Benchmark for CdAl2S4 (I-4)

Density: expt.: 3.06 g/cm³ (thiogallate); 3.04 g/cm³ (defect chalcopyrite, 298 K) | calculated: DFT (LDA) 3.266 g/cm³
Lattice constant a: expt.: 5.56 Å; 5.564 Å (defect chalcopyrite, 298 K) | calculated: DFT (LDA) 5.448 Å
Lattice constant c: expt.: 10.3 Å; 10.32 Å (tetragonal); 10.103 Å (diffraction); 10.076 Å (295 K, synchrotron powder XRD) | calculated: DFT (LDA) 10.09 Å